Computed values

PbHfO2S (P4/mmm), on the lattice of BaHfO2S / PBEsol (remark: doubtful) / hole effective mass m_h* harmonically averaged over directions 0.384 m0
trigonal Au₂Li (P3̄m1), under biaxial strain of +3.6% in the (0001) plane, other dimensions fixed / PBEsol / density of states N(E) averaged over approximately E_F ± 0.2 eV 0.261 states/eV per atom / average Fermi velocity 11.53 10⁵ m/s / mean in-plane stress σ_∥ (positive = tensile) 8.831 GPa
orthorhombic SnGeSc₂Sb₂S₈ (C222), (001) plane strained biaxially by +3% / PBEsol / strain energy per atom 11.42 meV atom⁻¹ / mean in-plane stress σ_∥ (positive = tensile) 2.716 GPa
tetragonal NbSF₂ (P4/mmm) / PBE / density of states N(E) averaged over approximately E_F ± 0.2 eV 0.465 states/eV per atom / average Fermi velocity 4.958 10⁵ m/s
ST12 germanium, -1.2% [110] uniaxial strain / PBE / lowest Γ-point phonon frequency excluding acoustic modes (imaginary reported as negative) 48.98 1/cm
LiCuZr4Sb6 (I-42m), -3% uniaxial strain along [110] / vdW-DF-cx (remark: doubtful) / strain energy per atom 4.648 meV atom⁻¹
monoclinic ordered Sn₀.₅Si₀.₅O₂ (C2), +2% [001] uniaxial strain / PBEsol / strain energy per atom 0.362 meV atom⁻¹ / axial stress under uniaxial loading (tensile positive) 0.512 GPa
K4NiAs2 (Cmcm) / PBE / theoretical E_CBM − E_VBM over the mesh k-points only (may exceed the true E_g, taken as 0 if below 0.1 eV) 0.40 eV
cubic TiSi (titanium monosilicide) (F4̄3m) / HSE06 (remark: doubtful: the step to a band edge, which was taken from another method's bands, may not hold here) / theoretical minimum direct band gap 0.699 eV
In2GaAlS5O (Cm) / r2SCAN / shortest S–X distance (X in the first shell) 2.253 angstrom / longest S–neighbour distance in the first coordination sphere 2.796 angstrom
monoclinic CdSnSSe (Pm) / LDA / compression modulus 55 GPa
monoclinic Hf₃GeSi₂N₈ (Pm) / RPBE / CBM effective mass 0.40 m0
monoclinic MnGeS₂ (C2/m), (001) plane strained biaxially by -1% / PBE / largest on-site spin moment 4.181 μB / strain energy per atom 1.468 meV atom⁻¹ / mean in-plane stress σ_∥ (positive = tensile) -1.156 GPa
orthorhombic PdSc₂EuSi₃ (Pnma) / PBE+U / total magnetic moment per atom 1.02 Bohr magnetons per atom
trigonal ordered Sn₀.₂₅Ge₀.₇₅ (P3̄m1), (0001) plane strained biaxially by +3% / PET-OMAD-S (machine-learned potential) / atomic volume 26.8 Å^3/atom
hexagonal antiperovskite Ba₃LiN / PBEsol / atomic volume 38.3 Å^3/atom
rhombohedral ordered PbS₀.₅Se₀.₅ (R3̄m) / PBE / cell length a 4.322 angstrom / lattice constant c 21.18 angstrom / density ρ 7.642 g cm⁻³ / mean nearest-neighbor separation 3.037 angstrom
hexagonal GaS (gallium(II) sulfide) (P6̄m2) / CHGNet 0.3.0+D3(BJ) (machine-learned potential) (remark: without LO-TO splitting) / ω_max(Γ) 298 1/cm; vs measured: GaS (layered hexagonal, P63/mmc): highest zone-centre phonon 359 cm⁻¹ (Raman spectroscopy)
orthorhombic ordered Sc₀.₈In₀.₂N (Immm) / PET-OMat-S+D3(BJ) (machine-learned potential) / formation energy per atom -1.66 eV/atom
SiC (I-4m2), -1% biaxial strain in the (001) plane / PBE+D3(BJ)-ATM (remark: doubtful) / strain energy per atom 1.756 meV atom⁻¹
La8Ni2V2O17 (C2) / PBE+U / largest on-site spin moment 1.870 μB
monoclinic FeAu₂ScO₄ (C2/m), (001) plane strained biaxially by +0.5% / r2SCAN / atomic volume 13.2 Å^3/atom
2H delafossite CuYO₂, pressure: 12 GPa / PBE (remark: doubtful) / CBM effective mass 0.76 m0
hexagonal CrWTe₄ (P6̄m2), (0001) plane strained biaxially by -2.4% / rev-vdW-DF2 (remark: doubtful: the cells may be in different spin or electronic states, so their differences needn't come from the stated change) / largest on-site spin moment 0.000 μB / strain energy per atom -22.77 meV atom⁻¹ / mean in-plane stress σ_∥ (positive = tensile) -0.310 GPa
Ca3NF3 (Pm-3m) / PET-MAD-S 1.6 (machine-learned potential) / Hill shear modulus 58.46 GPa / modulus of elasticity (Hill average) 141.8 GPa / single-crystal elastic constant C11 184.4 GPa / single-crystal elastic constant C12 31.13 GPa / single-crystal elastic constant C44 48.71 GPa
Zr3Ti3C4 (P3m1) / PBE (remark: doubtful) / density of states N(E) averaged over approximately E_F ± 0.2 eV 0.254 states/eV per atom
monoclinic ordered Hf₀.₅Zr₀.₅O₂ (P2₁) / PBE / CBM effective mass 1.52 m0
Mn3O4 (Fd-3m), at 8 GPa / WC / total magnetic moment per atom 0.11 Bohr magnetons per atom; vs measured: Mn3O4 (body-centred tetragonal, I41/amd) at ambient pressure: saturation moment per atom 0.264 μB
CoPtO₂ delafossite, pressure: 6 GPa / PBEsol / cell length a 2.782 angstrom / lattice constant c 17.67 angstrom / density ρ 12.03 g cm⁻³ / mean nearest-neighbor separation 1.900 angstrom / shortest Co–X distance (X in the first shell) 1.874 angstrom / longest Co–neighbour distance in the first coordination sphere 1.874 angstrom; vs measured: CoPtO2 (delafossite, R-3m) at ambient pressure: a = 2.82, c = 17.8 Å
PtZrS₂Se₂, sheet, +1.5% in-plane biaxial strain / r2SCAN (remark: without LO-TO splitting) / ω_max(Γ) 362 1/cm
gamma-titanium monohydride (P4₂/mmc), (001) plane strained biaxially by +3% / PET-OMAD-S (machine-learned potential) (remark: without LO-TO splitting) / ω_max(Γ) 1410 1/cm
trigonal CaGe₂ (calcium digermanide) (P3̄m1) / PBEsol / atomic volume 22.5 Å^3/atom